First-principles data

Formula; Symmetry; Case; Functional; Remark; Result; measured
Cs2BrI; No. 123; -; GW (G₀W₀@LDA); -; calculated smallest direct gap 6.037 eV; -
GeSi4C5; No. 160; -; rev-vdW-DF2; -; volume 10.8 Å³ per atom; -
SiGe; No. 156; strained +1.5% in shear between [1-100] and [0001]; rSCAN; -; hole mass (harmonic mean over directions) 0.163 m_e; -
V9Ge2Si; P-4m2; -; DFT-PBE; -; net magnetic moment 0.00 μB per atom; -
MoW6N7; No. 8; +0.5% [010] uniaxial strain; DFT-PBE; -; volume 10.3 Å³ per atom; -
InKP2S7; No. 5; -1.5% equibiaxial strain in (010); HSE06@PBE; -; calculated smallest direct gap 3.166 eV; -
Al3NSb2; No. 119; -; SevenNet-l3i5 (machine-learned potential); doubtful: it relaxed to a cell whose proportions differ from the given one's by over 8%; "shear modulus (Hill average) 15.26 GPa; Young's modulus (Hill average) 42.44 GPa; elastic constant C11 70.59 GPa; elastic constant C12 51.90 GPa; elastic constant C13 65.95 GPa; elastic constant C33 108.3 GPa"; -
B-vanadium pentoxide; -; -; optB88-vdW; -; calculated band gap 1.28 eV; V2O5 (orthorhombic layered (Pmmn)): optical gap 2.3 eV (single crystal, 300 K, transmission EELS)
gamma titanium aluminide; -; in the TiGa lattice; DFT (LDA); -; "density of states within about 0.2 eV of the Fermi level 0.908 states/eV per atom; mean Fermi velocity 3.651 10⁵ m/s"; -
Te2V2O9; No. 43; -; DFT-r2SCAN; -; net magnetic moment 0.00 μB per atom; -
SnSiO4; No. 4; -1.5% [001] uniaxial strain; DFT-PBE; -; mean electron effective mass 0.62 electron masses; -
indium fluoride; No. 167; -; rSCAN; doubtful; hole mass (harmonic mean over directions) 2.947 m_e; -
HfAl2BaO6; No. 123; -; DFT-PBE; doubtful: it includes the strain energy of another functional's geometry; formation energy -2.80 eV per atom; -
FeCa2O3Cl; -; sheet, -2% equibiaxial in-plane strain; DFT-PBE; -; "mean distance to the nearest neighbour 2.178 Å; height between the outermost atoms 12.12 Å; shortest distance from Fe to its first shell of neighbours 1.895 Å; longest distance from Fe to its first shell of neighbours 1.953 Å"; -
YCu; Pm-3m; -; DFT-PBEsol; -; volume 19.7 Å³ per atom; -
Ca2Li2SbAs; No. 25; -; DFT-PBE; -; density of states within about 0.2 eV of the Fermi level 0.192 states/eV per atom; -
lanthanum chromite; No. 62; -; PBE+U; -; largest spin moment on one atom 2.880 μB; ordered moment 2.45 μB (for Cr, 4.2 K)
yttrium zirconate; No. 227; -0.8% equibiaxial strain in (001); PET-OMat-S+D3(BJ) (machine-learned potential); -; "energy relative to the unstrained cell 1.752 meV/atom; mean in-plane stress, positive in tension -2.732 GPa"; -
Ag3Cu2NiSn2; Amm2; -1.5% biaxial strain in the (010) plane; DFT (LDA); -; density of states within about 0.2 eV of the Fermi level 0.405 states/eV per atom; -
CuCo; No. 187; -; DFT-PBE; -; volume 11.5 Å³ per atom; -
Ge2ZrO6; No. 71; -; DFT-r2SCAN; -; formation energy -1.92 eV per atom; -
Nb2ZrHfO8; No. 25; -; DFT-PBE; doubtful: it includes the strain energy of another functional's geometry; formation energy -2.89 eV per atom; -
L12 Co3Ti; No. 221; -; PET-OMat-S (machine-learned potential); -; "shear modulus (Hill average) 79.33 GPa; Young's modulus (Hill average) 207.1 GPa; elastic constant C11 226.0 GPa; elastic constant C12 152.6 GPa; elastic constant C44 132.0 GPa; Poisson's ratio (Hill average) 0.305"; -
MoW3Se12; No. 75; -; PBE0@PBE; -; calculated band gap 1.27 eV; -
zincblende SnGe; -; -; DFT-PBEsol; -; "shear modulus (Hill average) 30.85 GPa; Young's modulus (Hill average) 77.40 GPa; elastic constant C11 82.01 GPa; elastic constant C12 37.79 GPa; elastic constant C44 38.56 GPa; Poisson's ratio (Hill average) 0.254"; -
wurtzite gallium nitride; No. 186; -1.5% equibiaxial strain in (0001); DFT-PBE; -; volume 11.5 Å³ per atom; unstrained GaN (P63mc): volume 11.52 Å³/atom (diffraction)
GeSi9; No. 82; in the SnSi9 lattice; DFT-PBE; -; hole mass (harmonic mean over directions) 0.196 m_e; -
NaCl-type tin selenide; -; -; rev-vdW-DF2; -; bulk modulus 52 GPa; SnSe (GeS-type orthorhombic (Phase I), Pnma): bulk modulus 39.8 GPa (powder, 300 K, EOS fit to synchrotron XRD P-V data)
indium(I) iodide; No. 63; -; DFT-r2SCAN; -; formation energy -0.66 eV per atom; formation enthalpy -116.3 kJ/mol (298 K)
NiCoF4; No. 65; strained +1.2% in shear between [001] and [010]; DFT-PBE; -; net magnetic moment 0.17 μB per atom; -
InMn2P3; No. 187; under 9 GPa; DFT-PBEsol; -; "lattice constant a 3.580 Å; lattice constant c 7.497 Å; density 6.337 g/cm³; mean distance to the nearest neighbour 2.276 Å; mean distance from the In site to its 8 nearest neighbours 2.732 Å"; -
Zr3Hf2N5; No. 12; strained +4.5% in shear between [001] and [010]; DFT-PBE; -; density of states within about 0.2 eV of the Fermi level 0.317 states/eV per atom; -